Task: estimate the r2SCAN result for a substitutional antimony impurity at the selenium site (SbSe) (next to 3 Cd and 1 Zn) in Cd₂HgZn₂Se₅ (space group R3m, #160) (site fraction 1/20) (remark: doubtful: the moment doesn't fit the electron count, so bands are partly filled on this k-mesh).
Answer: net magnetic moment of the simulation cell (spin only) 0.778 μB and largest local magnetic moment (spin contribution) 0.206 μB

Q: What does HISS give for LiO₃(010) surface (space group Imm2, #44) (5.0 Å slab) (remark: doubtful: it includes the strain energy of another functional's geometry)?
A: The E_surf is 0.39 J/m².

Q: What does HISS give for a sheet of SnS (space group Cmc21) (3 layers)?
A: The calculated band-gap energy is 1.97 eV.
As measured, SnS (Pnma) has an optical gap of 1.41 eV (film, 4 layers, 1.8 nm, optical absorbance).

Task: estimate the PBEsol result for V₃W₃Cr₂(010) surface (space group Immm, #71) (8.5 Å slab) (remark: doubtful).
Answer: density of states N(E) averaged over approximately EF ± 0.2 eV 0.833 states/eV per atom

Q: What does HSE06 give for Be₂CdHgTe₄ (space group I4̄, #82)?
A: The calculated largest spacing between adjacent energy levels near the Fermi level is 2.029 eV and the calculated occupied-unoccupied gap is 2.029 eV.

Task: estimate the r2SCAN result for the (001) surface of V5Se2S2 (space group C2/m) (6.4 Å film) (remark: doubtful).
Answer: density of states N(E) averaged over approximately EF ± 0.2 eV 0.450 states/eV per atom, electron spin polarization in an energy window around EF 58.50 % and largest local magnetic moment (spin contribution) 1.747 μB

Q: What does AM05 give for Li₂MgCoN₂ (space group R3m, #160) (remark: not the ground state)?
A: The volume per atom is 9.3 Å³ per atom.

Task: estimate the LDA result for Sc₃Pt₂(101̄0) surface (space group P3̄m1, #164) (15.7 Å slab).
Answer: density of states N(E) averaged over approximately EF ± 0.2 eV 0.816 states/eV per atom

Task: estimate the r2SCAN result for CoNi₄Cu(101) surface (space group P4/mmm, #123) (9.6 Å slab).
Answer: E_surf 2.35 J/m²

Q: What does r2SCAN give for a neutral H interstitial in La3IrAu (space group Cmcm) (30-atom cell)?
A: The maximum change in position of a host atom is 0.122 Å.

Q: What does r²SCAN+rVV10 give for CaPbMoO₅ (space group Imm2, #44)?
A: The optical transition energy (median) is 6.894 eV and the ΔH_mix relative to Pb₂MoO₅ (I4mm) and Ca₂MoO₅ (I4mm) is -4.149 meV per atom.

Task: estimate the r2SCAN result for BaTaNO₂ (space group Imma, #74).
Answer: volume per atom 13.9 Å³ per atom

Q: What does r2SCAN give for Sr₃Ni₃Ga₄(112̄0) surface (space group R3m, #160) (5.1 Å slab)?
A: The density of states N(E) averaged over approximately EF ± 0.2 eV is 0.879 states/eV per atom.

Task: estimate the r2SCAN result for a neutral carbon interstitial (Cᵢ) in MgAg₂Sn (space group P4/mmm, #123) (calculated in a cell of 32 atoms).
Answer: maximum change in position of a host atom 0.149 Å

Task: estimate the HSE06 result for TiPt₂Zn₂(001) surface (space group C2/m, #12) (8.8 Å slab).
Answer: calculated band-gap energy 0.00 eV

Task: estimate the PBEsol result for MnCoAlB₂(010) surface (space group Amm2, #38) (7.2 Å slab).
Answer: density of states N(E) averaged over approximately EF ± 0.2 eV 0.658 states/eV per atom, electron spin polarization in an energy window around EF -5.41 % and largest local magnetic moment (spin contribution) 2.219 μB

Task: estimate the r2SCAN result for BaCa₂P₂ (space group P3̄m1, #164).
Answer: volume per atom 30.9 Å³ per atom

Task: estimate the PBEsol result for Pd₂PtSn₂(100) surface (space group Cmc2₁, #36) (6.5 Å slab).
Answer: E_surf 1.25 J/m²

Q: What does BEEF-vdW give for a neutral Y vacancy in YCu6O8 (space group Fm-3m) (60-atom cell)?
A: The density of states N(E) averaged over approximately EF ± 0.4 eV is 0.520 states/eV per atom.

Q: What does r2SCAN give for V₄Rh₅(100) surface (space group I4/mmm, #139) (8.0 Å slab)?
A: The mean nearest-neighbor separation is 2.466 Å, the slab thickness d between the centres of the outermost atoms is 6.617 Å and the shortest interatomic distance d_min is 2.314 Å.

Q: What does r2SCAN give for Zr4AuC2As (space group P-6m2)?
A: The a is 3.424 Å and the unit cell dimension c is 13.20 Å.

Q: What does r2SCAN give for SrMoW₅S₈ (space group P1, #1) (remark: doubtful: the cells may differ in a second way, such as a distortion that only some of them made, so their differences needn't come from the stated change)?
A: The volume per atom is 19.4 Å³ per atom.

Q: What does r2SCAN give for RbAu₃Si (space group R3, #146)?
A: The a is 6.809 Å and the unit cell dimension c is 8.756 Å.

Task: estimate the vdW-DF result for a thin film exposing the (001) face of CsHg₂GaSe₄ (with a thickness of about 9 Å, orientation given in the ordered crystal's own axes).
Answer: conduction band minimum below the vacuum level 3.38 eV

Q: What does EAM (force field) give for ZrNi6Pt2 (space group Immm)?
A: The compression modulus is 177 GPa.

Task: estimate the LDA result for Ba2SrCaTe4 (space group P2/m).
Answer: reciprocal of the direction-averaged inverse hole effective mass 0.358 m_e

Q: What does PBEsol+DMFT give for neutral palladium on the silicon site (PdSi) (6-fold site) in Pd₂AuSi₄ (space group R3̄m, #166) (calculated in a cell of 28 atoms)?
A: The largest paramagnetic-state d-shell local moment at long times is 0.027 μB and the largest equal-time local magnetic moment of any d shell is 0.789 μB.

Q: What does TASK give for Mg₃MnO₄ (space group Pmmm, #47)?
A: The largest local magnetic moment (spin contribution) is 4.550 μB.

Q: What does HSE06 give for Ga substituting for Al (site 4 of 4) in CaMg3Al8 (space group P3m1) (1 in 24)?
A: The density of states N(E) averaged over approximately EF ± 0.4 eV is 0.376 states/eV per atom.

Q: What does PET-OMAD-S (machine-learned potential) give for W₂RuSe₄ (space group P1̄, #2)?
A: The lowest Γ-point phonon frequency excluding acoustic modes (imaginary reported as negative) is 75.44 cm⁻¹.

Q: What does AM05 give for a substitutional magnesium impurity at the zinc site (MgZn) in Ru₂ZnAl₃ (space group P4/mmm, #123) (site fraction 1/4)?
A: The density of states N(E) averaged over approximately EF ± 0.4 eV is 0.341 states/eV per atom.

Task: estimate the LDA result for Se substituting for Te (next to 1 Be) in BeCd4Te5 (space group Cm) (1 in 15) (remark: doubtful: it includes the strain energy of another functional's geometry).
Answer: substitution energy -0.43 eV